{"formula": "Zr2Be17", "sg": "R-3m, no. 166", "xc": "DFT-r2SCAN", "bulk elastic modulus [GPa]": 130}
{"formula": "ordered In0.5Ga1.5O3", "sg": "Cm, no. 8", "xc": "DFT-r2SCAN", "bulk elastic modulus [GPa]": 100}
{"formula": "Mn6Ga2C", "sg": "P4/mmm", "xc": "DFT-r2SCAN", "bulk elastic modulus [GPa]": 100}
{"formula": "tetragonal BiOCl", "sg": "P4/nmm", "xc": "DFT-r2SCAN", "bulk elastic modulus [GPa]": 46, "expt.": "BiOCl (P4/nmm): bulk modulus 54 GPa (nanostructure, high-pressure X-ray diffraction)"}
{"formula": "La2Mg3Sn4", "sg": "Cmce, no. 64", "xc": "DFT-r2SCAN", "bulk elastic modulus [GPa]": 54}
{"formula": "In2IrO6", "sg": "P321, no. 150", "xc": "DFT-r2SCAN", "bulk elastic modulus [GPa]": 165}
{"formula": "Ag2CdSiTe3Se", "sg": "Cm, no. 8", "xc": "DFT-r2SCAN", "bulk elastic modulus [GPa]": 45}
{"formula": "Sm3Pt8Ge3", "sg": "C2/m, no. 12", "xc": "DFT-r2SCAN", "bulk elastic modulus [GPa]": 143}
{"formula": "NaCuTiS3", "sg": "Pnma, no. 62", "xc": "r²SCAN+rVV10", "bulk elastic modulus [GPa]": 50}
{"formula": "Ag4TeO5", "sg": "C2/c, no. 15", "xc": "DFT-r2SCAN", "bulk elastic modulus [GPa]": 66}
{"formula": "ordered Mg0.75Cd0.25S", "sg": "Pm-3m, no. 221", "xc": "r²SCAN+rVV10", "bulk elastic modulus [GPa]": 83}
{"formula": "LiGd", "sg": "P4/nmm, no. 129", "xc": "DFT-r2SCAN", "bulk elastic modulus [GPa]": 25}
{"formula": "orthorhombic CrB", "xc": "DFT-r2SCAN", "bulk elastic modulus [GPa]": 284, "expt.": "bulk modulus 269 GPa (powder, X-ray diffraction under hydrostatic compression)"}
{"formula": "wurtzite MgSe", "sg": "P63mc, no. 186", "xc": "r²SCAN+rVV10", "bulk elastic modulus [GPa]": 51, "expt.": "MgSe (Fm-3m): bulk modulus 62.8 GPa (powder, energy-dispersive X-ray diffraction under pressure)"}
{"formula": "HfZr2Se6", "sg": "P-3m1, no. 164", "xc": "DFT-r2SCAN", "bulk elastic modulus [GPa]": 25}
{"formula": "La3Pt4Zn7", "sg": "Immm", "xc": "DFT-r2SCAN", "bulk elastic modulus [GPa]": 89}